Calculated properties

| crystal | space group | case | functional | remark | result | experiment |
|---|---|---|---|---|---|---|
| Hg$_4$SSe$_2$Te | R3m, No. 160 | - | GGA-PBEsol | - | bulk modulus 50 GPa | - |
| Ba2PtAu | Amm2 | at 3 GPa | SevenNet-l3i5 (machine-learned potential) | without LO-TO splitting | top zone-centre optical mode 100 cm-1 | - |
| Ti$_3$ReNi$_2$ | P4/mmm, No. 123 | -3% uniaxial strain along [100] | r²SCAN | - | average volume per atom 14 Å3/atom | - |
| MgGeTeO$_6$ | P312, No. 149 | - | SevenNet-l3i5+D3(BJ) (machine-learned potential) | - | lowest Γ-point phonon frequency excluding acoustic modes (imaginary reported as negative) 140.7 cm-1 | - |
| CO | Pnma, No. 62 | - | PBEsol+D3(BJ) | doubtful: it relaxed to a cell whose proportions differ from the given one's by over 8% | theoretical band gap 5.0 eV | - |
| HgZn$_5$S$_6$ | C222, No. 21 | - | GGA-PBEsol | - | m$_e$* 0.15 m_e | - |
| cubic Pt$_3$Al | - | +0.8% biaxial strain in the (110) plane | r²SCAN | without LO-TO splitting | top zone-centre optical mode 210 cm-1 | - |
| CaNi$_3$Al$_2$ | P6/mmm, No. 191 | at 2 GPa | HSE | without LO-TO splitting | top zone-centre optical mode 391 cm-1 | - |
| Ca$_2$LaTaO$_6$ | R$\bar{3}$, No. 148 | - | vdW-DF-cx | doubtful: it includes the strain energy of another functional's geometry | ΔE$_f$ -3.3 eV/atom | - |
| Sr$_2$CN$_2$BrI | Cm, No. 8 | - | HSE06+BSE | - | ground-state direct-exciton binding energy 1.059 eV; n(589 nm) with excitonic effects 2.021 | - |
| Zn$_2$Ge$_2$P$_3$As | C2, No. 5 | - | r²SCAN | - | lattice parameter a 12.14 Å; lattice parameter b 5.492 Å; unit-cell parameter c 5.512 Å; density ρ 4.491 g/cm3; average distance from each atom to its closest neighbor 2.352 Å; conventional-cell β 116.8 ° | - |
| MnFe2Si3 | Cmmm | on the lattice of MnFe2Ge3 | r²SCAN | - | total magnetic moment per atom 1.0 μB per atom | - |
| ZnIn$_3$AsS$_4$ | P1, No. 1 | - | r²SCAN | - | m$_e$* 0.18 m_e | - |
| ordered Hg$_{0.6}$Zn$_{0.4}$Te | I$\bar{4}$m2, No. 119 | +2.4% uniaxial strain along [001] | HSE | - | average volume per atom 33 Å3/atom | - |
| AgCuAl | Ama2, No. 40 | - | PET-MAD-S 1.6 (machine-learned potential) | - | average volume per atom 14 Å3/atom | - |
| CdBiO2I | I4mm | - | r²SCAN | - | theoretical E$_g$^dir 2.296 eV | CdBiO2I (alloy, I4/mmm): band gap 2.52 eV (nanostructure, optical absorption edge) |